DFT results

compound & symmetry & case & theory & calculated minimum direct band gap [eV] & experiment \\
\hline
cubic calcium hafnate & - & at 1.5 GPa & r²SCAN & 4.644 & - \\
A-type lanthanum oxide & - & - & PBEsol+D3 & 3.868 & La2O3 (C-form, Ia-3): optical gap 5.6 eV (film, onset of strong absorption, UV absorption edge) \\
InScO$_{3}$ & P6$_{3}$/mmc & - & B3LYP & 4.512 & - \\
SnSi$_{2}$O$_{6}$ & C222 & - & PBE0@PBE & 5.755 & - \\
Mg$_{4}$SeTe$_{3}$ & P3m1 & - & HSE06@PBE & 2.702 & - \\
wurtzite aluminum nitride & - & ε = +1% along [0001], all other strain components zero & HSE06@PBE & 5.487 & unstrained AlN (wurtzite, P63mc): band gap 6.2 eV (300 K, direct) \\
GeSi5 & C2/m & - & r²SCAN & 0.660 & - \\
Li2TaNbO6 & C2 & - & LDA & 3.734 & - \\
MgZnO$_{2}$ & R-3m & -4.5% (0001) biaxial strain & HSE06@PBE & 5.122 & MgZnO2 (alloy, P63mc): band gap 4.5 eV (film) \\
MgZnHfSnO$_{6}$ & R3 & ε = +2.4% along [0001], all other strain components zero & HSE06@PBE & 4.925 & - \\
wurtzite cadmium selenide & - & - & HSE06 & 1.190 & band gap 1.74 eV (300 K) \\
ZrPtS$_{2}$Se$_{2}$ & - & isolated sheet & WC & 0.874 & - \\
InGa$_{7}$P$_{8}$ & P3m1 & +3% biaxial strain parallel to (0001), zero out-of-plane strain & LDA & 0.542 & - \\
LiNbO3-type lithium tantalate & - & - & PBEsol & 3.705 & smallest direct gap 4.9 eV (298 K) \\
In3Ga2Al3N8 & P3m1 & - & PBE & 0.536 & - \\
K$_{2}$SnGeCl$_{6}$ & Pm & - & BLYP & 3.243 & - \\
PbCd5S3Se3 & Cm & +1.5% shear strain between [100] and [010] & optB88-vdW & 1.160 & - \\
Bi$_{4}$Te$_{3}$SSe$_{2}$ & Pm & ε = -3% along [001], all other strain components zero & HSE06@PBE & 0.940 & - \\
GeSi$_{2}$O$_{6}$ & C222 & -2% [001] uniaxial strain & PBE0@PBE & 7.074 & - \\
K$_{2}$IBr & P4/mmm & - & GW (G0W0 from PBEsol) & 5.398 & - \\
PbZn$_{4}$SeTe$_{4}$ & R3m & constrained to the PbCd$_{4}$SeTe$_{4}$ lattice & r²SCAN & 0.547 & - \\
LiZnSb (lithium zinc antimonide) & P6$_{3}$mc & - & HSE06@PBE & 1.086 & - \\
HfZrSi$_{2}$O$_{8}$ & I-4m2 & - & HSE06@PBE & 7.204 & - \\
Sr2CaCl6 & I4/mmm & - & HSE06@PBE & 5.728 & - \\
PbAl2TiO6 & P4/mmm & at 5 GPa & PBE & 0.965 & - \\
Na2OsO4 & P-62m & - & HSE06@PBE & 1.754 & - \\
BaSrHfSnO$_{6}$ & F-43m & - & HSEsol & 5.703 & - \\
HfS$_{2}$ (hafnium disulfide) & P4$_{2}$/nmc & - & PW91 & 0.766 & - \\
galena (lead sulfide) & - & - & AM05 & 0.272 & smallest direct gap 0.41 eV (rocksalt, 300 K, direct) \\
Cu$_{2}$TaNbO$_{6}$ & R3 & at 6 GPa & PBE & 0.585 & - \\
Mg$_{3}$Zn$_{5}$O$_{8}$ & P3m1 & +3% [1-100] uniaxial strain & PBEsol & 1.041 & - \\
α-gallium nitride & - & +2.4% biaxial strain parallel to (10-10), zero out-of-plane strain & HSE06@PBE & 2.442 & unstrained GaN (P63mc): band gap 3.34 eV \\